First-principles data

formula & space group & case & method & remark & result & lab value \\
\hline
TiTaSiGe & Pmmm, orthorhombic & (001) plane strained biaxially by -2% & rev-vdW-DF2 & - & N(E) within ~0.2 eV of E$_{F}$ 0.472 states/eV per atom; strain-induced change in total energy 7.491 meV atom⁻¹; average in-plane normal stress (+ tensile, − compressive) -3.821 GPa & - \\
8H-ZnS & P63mc & +1.5% uniaxial strain along [0001] & HSE06@PBE & - & calculated band gap 3.09 eV & unstrained ZnS (8H, P63mc): band gap 3.83 eV \\
Ge$_{2}$SnSe$_{2}$Te & Imm2, orthorhombic & shear strain of +3% between the [001] and [100] directions & rev-vdW-DF2 & - & strain-induced change in total energy 2.555 meV atom⁻¹; shear stress 1.066 GPa & - \\
SrZnTaO4 & I4mm & - & DFT-r2SCAN & - & N(E) within ~0.2 eV of E$_{F}$ 0.319 states/eV per atom & - \\
Cs$_{2}$PbSe$_{3}$ & C2/m, monoclinic & - & PBE0 & - & calculated smallest direct gap 2.541 eV & - \\
perovskite CdSnO$_{3}$ & - & - & DFT-PBEsol & - & calculated smallest direct gap 0.922 eV & band gap 3.0 eV (powder) \\
InS & - & sheet & DFT (LDA) & - & CBM depth below vacuum 4.41 eV & - \\
crednerite CuMnO$_{2}$ & - & shear strain of +5.4% between the [001] and [010] directions & DFT-PBEsol & not the ground state & calculated band gap 0.00 eV & - \\
GeBi2Sb2Te7 & P-3m1 & - & HSE06@PBE & doubtful: the step to a band edge, which was taken from another method's bands, may not hold here & calculated band gap 0.48 eV & - \\
Cd$_{2}$Zn$_{5}$S$_{6}$Se & R3m, rhombohedral & - & DFT-PBEsol & doubtful: it includes the strain energy of another functional's geometry & E$_{form}$ -0.70 eV atom⁻¹ & - \\
ScSr2BiO6 & Imm2 & - & DFT-PBE & - & E$_{form}$ -2.38 eV atom⁻¹ & - \\
Co$_{2}$Cu$_{2}$Al & I4/mmm, tetragonal & - & DFT-PBE & - & N(E) within ~0.2 eV of E$_{F}$ 0.983 states/eV per atom; degree of spin polarisation around E$_{F}$ -62.36 %; maximum spin magnetic moment on a single atom 0.694 Bohr magnetons & - \\
layered Li$_{2}$MnO$_{3}$ & - & - & DFT-PBEsol & - & total magnetic moment per atom 0.00 μB/atom & - \\
TlCu3HfSe4 & P-43m & - & DFT-PBEsol & - & mass density 6.455 g/cc; mean nearest-neighbor separation 2.539 angstrom; a 6.116 angstrom; average nearest-neighbor distance at the 4-coordinate Tl site 2.849 angstrom & - \\
PbSiCSn & P3m1 & at 3 GPa & DFT-PBE & - & calculated band gap 0.00 eV & - \\
B4N3As & P-6m2 & - & MACE-MPA-0+D3(BJ) (machine-learned potential) & - & E$_{form}$ 0.13 eV atom⁻¹ & - \\